Simulation summary

Task: estimate the DFT-r2SCAN result for orthorhombic indium monosulfide.
Answer: V/N 25 Å³/atom
Experiment gives InS (Pnnm) a volume of 23.29 Å³/atom (diffraction).

Task: estimate the DFT-PBEsol result for W2Pt4Ni3 in C2/m.
Answer: V/N 14 Å³/atom